{"compound": "magnesium zinc oxide (MgZn4O5)", "space_group": "Cm", "system": "biaxially strained by +1% in the (100) plane, cell otherwise fixed", "method": "PET-OMAD-S (machine-learned potential)", "energy relative to the unstrained cell [meV/atom]": 2.296, "mean in-plane stress, positive in tension [GPa]": 3.020}
{"compound": "Rh-Co compound RhCo3", "space_group": "P-6m2", "method": "rSCAN", "density of states within about 0.2 eV of the Fermi level [states/eV per atom]": 0.844, "mean Fermi velocity [10⁵ m/s]": 3.671, "spin polarisation near the Fermi level [%]": -60.02, "largest spin moment on one atom [μB]": 1.961}
{"compound": "indium aluminum oxide (InAlO3)", "space_group": "Pm-3m", "system": "under an applied pressure of 6 GPa", "method": "LDA (VWN)", "density of states within about 0.2 eV of the Fermi level [states/eV per atom]": 0.259}
{"compound": "Mg2MoP2F", "space_group": "P-6m2", "method": "PET-MAD-S 1.6 (machine-learned potential)", "elastic constant C44 [GPa]": 18.59}
{"compound": "cesium lithium aluminum iodide (Cs2LiAlI6)", "space_group": "P4/mmm", "method": "PET-MAD-S 1.6 (machine-learned potential)", "elastic constant C44 [GPa]": 7.04}
{"compound": "indium aluminum gallium oxide (In2AlGaO6)", "space_group": "Cm", "method": "DFT (PBEsol)", "remark": "without LO-TO splitting", "highest zone-center phonon frequency [cm-1]": 755}
{"compound": "magnesium zinc oxide (MgZnO2)", "space_group": "P3m1", "method": "SevenNet-l3i5 (machine-learned potential)", "shear modulus (Hill average) [GPa]": 42.77, "Young's modulus (Hill average) [GPa]": 114.7, "energy relative to the Pmn21 structure [meV/atom]": -17.18}
{"compound": "LiNbO2", "space_group": "P63/mmc", "system": "-0.5% biaxial strain in the (0001) plane", "method": "WC", "lowest optical phonon at the zone centre (negative if imaginary) [cm⁻¹]": 70.97}
{"compound": "MnPSe3", "space_group": "C2", "method": "SCAN", "remark": "doubtful: it includes the strain energy of another functional's geometry", "formation energy [eV/atom]": -0.27}
{"compound": "sodium niobium oxide (NaNbO3)", "space_group": "Pm-3m", "method": "DFT (PBEsol)", "lattice constant a [Å]": 3.942, "density [g/cm³]": 4.441, "mean distance to the nearest neighbour [Å]": 2.135, "shortest distance from Nb to another atom [Å]": 1.971, "experiment": "a = 3.93 Å (phase I, cubic perovskite, approximate value); NaNbO3 (orthorhombic, Pbcm): density 4.55 g/cm³"}
{"compound": "tantalum tungsten arsenide (TaWAs2)", "space_group": "Pmm2", "system": "(100) plane strained biaxially by -3.6%", "method": "r²SCAN+SOC", "density of states within about 0.2 eV of the Fermi level [states/eV per atom]": 0.365, "mean Fermi velocity [10⁵ m/s]": 4.286}
{"compound": "CuGaPCl", "space_group": "R3m", "system": "+4.5% uniaxial strain along [0001]", "method": "DFT (PBE)", "volume [Å³/atom]": 21.6}
{"compound": "rutile TiO2", "system": "-2.4% uniaxial deformation along [001], cell otherwise fixed", "method": "PBE+U", "hole mass (harmonic mean over directions) [m_e]": 2.257, "energy relative to the unstrained cell [meV/atom]": 9.212, "uniaxial stress, positive in tension [GPa]": -11.42, "experiment": "unstrained TiO2 (anatase, I41/amd): hole mass 0.8 m_e (298 K)"}
{"compound": "BiSbSe3", "system": "isolated sheet, biaxial in-plane strain ε = +2.4%", "method": "WC", "ionization energy [eV]": 5.65}
{"compound": "Li7SbO6", "space_group": "R3", "system": "[1-100], [11-20] shear strain component = +2.4%", "method": "RPBE", "energy relative to the unstrained cell [meV/atom]": 0.969, "shear stress [GPa]": 1.086}
{"compound": "cubic Rb3Bi", "space_group": "Fm-3m", "system": "+1.6% uniaxial strain along [110]", "method": "DFT (PBEsol)", "volume [Å³/atom]": 44.5}
{"compound": "Mn-Au compound MnAu2", "space_group": "I4/mmm", "system": "(001) plane strained biaxially by +1.6%", "method": "DFT (PBEsol)", "density of states within about 0.2 eV of the Fermi level [states/eV per atom]": 0.330, "mean Fermi velocity [10⁵ m/s]": 7.784, "spin polarisation near the Fermi level [%]": -4.23, "largest spin moment on one atom [μB]": 3.708, "energy relative to the unstrained cell [meV/atom]": 3.388, "mean in-plane stress, positive in tension [GPa]": 2.238, "experiment": "unstrained MnAu2 (CaC2 type, I4/mmm): ordered moment 3 μB (for Mn)"}
{"compound": "wurtzite InSb", "space_group": "P63mc", "method": "DFT (PBEsol)", "remark": "doubtful", "shear modulus (Hill average) [GPa]": 18.72, "Young's modulus (Hill average) [GPa]": 49.07, "elastic constant C11 [GPa]": 69.62, "elastic constant C12 [GPa]": 35.22, "elastic constant C13 [GPa]": 23.96, "elastic constant C33 [GPa]": 83.73, "experiment": "InSb (F-43m): shear modulus 22.1 GPa (isotropic average of measured elastic constants); InSb (zincblende, F-43m): Young's modulus 61.9 GPa (isotropic polycrystal average)"}
{"compound": "ruthenium cobalt platinum silicide (RuCoPtSi6)", "space_group": "Imm2", "method": "DFT (PBE)", "remark": "doubtful", "mean distance to the nearest neighbour [Å]": 2.360, "lattice constant b [Å]": 5.926, "lattice constant c [Å]": 11.52, "mean distance from the Pt site to its 8 nearest neighbours [Å]": 2.527}
{"compound": "indium gallium nitride (InGaN2)", "space_group": "P3m1", "method": "SevenNet-l3i5 (machine-learned potential)", "shear modulus (Hill average) [GPa]": 63.99, "Young's modulus (Hill average) [GPa]": 166.7, "elastic constant C11 [GPa]": 228.3, "elastic constant C12 [GPa]": 105.4, "elastic constant C13 [GPa]": 81.67, "elastic constant C33 [GPa]": 273.5}
{"compound": "titanium cobalt nickel silicide (Ti2CoNiSi2)", "space_group": "P21/m", "method": "RPBE", "remark": "doubtful: the average over energy may be far from the value at the Fermi level itself, and can even change the other way", "density of states within about 0.4 eV of the Fermi level [states/eV per atom]": 0.723}
{"compound": "tantalum molybdenum selenide (TaMoSe4)", "space_group": "P-6m2", "method": "rev-vdW-DF2", "formation energy [eV/atom]": -0.73}
{"compound": "manganese cobalt nickel oxide (MnCoNi4O8)", "space_group": "F-43m", "method": "PBE+U", "net magnetic moment [μB/atom]": 0.86}
{"compound": "SnCSi6", "space_group": "R3m", "method": "MACE-MPA-0 (machine-learned potential)", "elastic constant C44 [GPa]": 30.03, "Poisson's ratio (Hill average)": 0.328, "Vickers hardness (empirical estimate) [GPa]": 4.310, "longitudinal speed of sound in a polycrystal [km/s]": 5.830, "transverse speed of sound in a polycrystal [km/s]": 2.948, "elastic Debye temperature [K]": 369.3}